## hexagonal WSi2 [P6222]
N12 results
calculated E_gap (HOMO-LUMO): 0.000 eV

## Ga6Al2N3As5 [P1], C dopant on a N site (site 2 of 3), 1 out of 6
r2SCAN results
calculated E_gap (HOMO-LUMO): 0.000 eV

## Sb3Te2S [P-3m1], neutral Te vacancy (site 1 of 2), 48-atom cell
r2SCAN+D3(BJ) results
calculated E_gap (HOMO-LUMO): 0.069 eV

## melilite Sr2CoGe2O7
HSE06 results
calculated E_gap (HOMO-LUMO): 3.204 eV
largest single-site spin moment (m_max): 2.671 μ_B
expt.: ordered moment = 2.81 μB (for Co, 2.5 K, neutron powder diffraction)